When ThMg2Si2 [#164] is calculated with r²SCAN, the bulk modulus is 72 GPa.
When LiRhPd3Zn3 [R-3m] is calculated with r²SCAN, the bulk modulus is 152 GPa.
When Sr2ZnIrO6 [I4/m] is calculated with r²SCAN+rVV10, the bulk modulus is 155 GPa.
When Co2NiBe3 [P-3m1] is calculated with r²SCAN, the bulk modulus is 196 GPa.
We ran r²SCAN on vanadium(IV) oxide (VO2) [#87] and found that its bulk modulus is 147 GPa. Measurements on VO2 (monoclinic M1, P21/c) find a bulk modulus of 194 GPa (single crystal, 300 K, single-crystal XRD equation of state).
We ran r²SCAN on ScMgAu2 [#225] and found that its bulk modulus is 106 GPa.
When Na3Ga3(TeO6)(AsO4)2 [#150] is calculated with GGA-PBEsol, the bulk modulus is 68 GPa.
We ran r²SCAN on Rh2MnAl [#225] and found that its bulk modulus is 198 GPa.
We ran r²SCAN on Ta3Cr2Si3B [#193] and found that its bulk modulus is 198 GPa.
We ran r²SCAN+rVV10 on Cs2CaZnCl6 [#225] and found that its bulk modulus is 36 GPa.
We ran r²SCAN+rVV10 on Sr5Ir4As4Br2F4 [#107] and found that its bulk modulus is 74 GPa.
We ran r²SCAN on CrTi2O5 [#63] and found that its bulk modulus is 195 GPa.
We ran r²SCAN+rVV10 on Ni4Ge3Si [P21/m] and found that its bulk modulus is 162 GPa.
When Y2WN2 [#129] is calculated with r²SCAN, the bulk modulus is 190 GPa.
We ran r²SCAN on NiPt2Si6 [#164] and found that its bulk modulus is 163 GPa.
We ran r²SCAN on L12 Cu3Au and found that its bulk modulus is 161 GPa. In experiments on it, the bulk modulus is 152 GPa.